[LDA] 312 MAX phase Ti3C2Ge, (0001)-plane biaxial strain: +1.6% (remark: doubtful: the average over energy may be far from the value at the Fermi level itself, and can even change the other way): density of states within about 0.4 eV of the Fermi level = 0.317 states/eV per atom
[RPBE] NiCo2Se4 (nickel cobalt selenide) [Fd-3m]: density of states within about 0.4 eV of the Fermi level = 0.500 states/eV per atom
[PBE] Ti6AlSiC4 [P-6m2], (0001)-plane biaxial strain: +1% (remark: doubtful: the average over energy may be far from the value at the Fermi level itself, and can even change the other way): density of states within about 0.4 eV of the Fermi level = 0.316 states/eV per atom
[rVV10] orthorhombic palladium diselenide [Pbca]: density of states within about 0.4 eV of the Fermi level = 0.595 states/eV per atom
[LDA] AuCu5Sn4Bi2 [Cm]: density of states within about 0.4 eV of the Fermi level = 0.381 states/eV per atom
[LDA] CoCu4O5 (cobalt copper oxide) [P3m1]: density of states within about 0.4 eV of the Fermi level = 1.033 states/eV per atom, spin polarisation near the Fermi level = -5.95 %, largest spin moment on one atom = 2.140 μB
[PBEsol] Mn2FeNi9 intermetallic [Cmmm], (001)-plane biaxial strain: -1%: density of states within about 0.4 eV of the Fermi level = 0.863 states/eV per atom, spin polarisation near the Fermi level = -8.54 %, largest spin moment on one atom = 3.067 μB, energy relative to the unstrained cell = 2.246 meV/atom, mean in-plane stress, positive in tension = -3.029 GPa
[SCAN] WTi2SiO8 [Pm]: density of states within about 0.4 eV of the Fermi level = 0.323 states/eV per atom
[RPBE] K2CoSe2 (potassium cobalt selenide) [Ibam], moments aligned ferromagnetically: density of states within about 0.4 eV of the Fermi level = 0.614 states/eV per atom, spin polarisation near the Fermi level = -80.96 %, largest spin moment on one atom = 2.196 μB
[PBE] TiZr2Al intermetallic [R-3m], uniaxially strained by -0.8% along [11-20]: density of states within about 0.4 eV of the Fermi level = 1.006 states/eV per atom, largest spin moment on one atom = 1.216 μB, energy relative to the unstrained cell = 0.220 meV/atom, uniaxial stress, positive in tension = -0.418 GPa
[r2SCAN] Ge2Au2Te5 [P3m1], P3m1 order with 14% unlike pairs: density of states within about 0.4 eV of the Fermi level = 0.387 states/eV per atom
[LDA] Ca3Ga8 intermetallic [Immm], (001)-plane biaxial strain: +2%: density of states within about 0.4 eV of the Fermi level = 0.368 states/eV per atom
[PBE+D3(BJ)] Ta3VSe8 (tantalum vanadium selenide) [P3m1]: density of states within about 0.4 eV of the Fermi level = 0.609 states/eV per atom, spin polarisation near the Fermi level = -8.05 %, largest spin moment on one atom = 0.844 μB
[LDA] Sb4SeS [P-3m1] (remark: doubtful): density of states within about 0.4 eV of the Fermi level = 0.449 states/eV per atom
[PBE] TaSi5Ge6 [Pmm2] (remark: doubtful): density of states within about 0.4 eV of the Fermi level = 0.296 states/eV per atom
[rev-vdW-DF2] Ta2Mo2SSe7 [P3m1]: density of states within about 0.4 eV of the Fermi level = 0.356 states/eV per atom
[optB88-vdW] NbMoSn2S8 (niobium molybdenum tin sulfide) [Pmm2]: density of states within about 0.4 eV of the Fermi level = 0.425 states/eV per atom
[LAK] TiHfCN [Pm]: density of states within about 0.4 eV of the Fermi level = 0.282 states/eV per atom
[PW91] Bi2Se (bismuth selenide) [P-3m1], (10-10)-plane biaxial strain: +1.2%: density of states within about 0.4 eV of the Fermi level = 0.424 states/eV per atom
[PBEsol] PdPt2Se3 (palladium platinum selenide) [Cmc2_1]: density of states within about 0.4 eV of the Fermi level = 0.563 states/eV per atom
[PBEsol] Pb2SnNb3O9 (lead tin niobium oxide) [P-3m1], +2% strain along [11-20], no Poisson relaxation: density of states within about 0.4 eV of the Fermi level = 0.362 states/eV per atom, energy relative to the unstrained cell = 3.907 meV/atom, uniaxial stress, positive in tension = 4.769 GPa
[PBE] PdMnSbBi [P3m1]: density of states within about 0.4 eV of the Fermi level = 0.560 states/eV per atom, largest spin moment on one atom = 3.915 μB
[LDA] ScMn6Ge6 (scandium manganese germanide) [P6/mmm]: density of states within about 0.4 eV of the Fermi level = 0.696 states/eV per atom, spin polarisation near the Fermi level = 15.59 %, largest spin moment on one atom = 1.708 μB [expt.: ordered moment 2.12 μB (for Mn, at 1.5 K, by neutron diffraction, on a powder)]
[PBEsol] Ti7NiSi8 (titanium nickel silicide) [Cm]: density of states within about 0.4 eV of the Fermi level = 0.517 states/eV per atom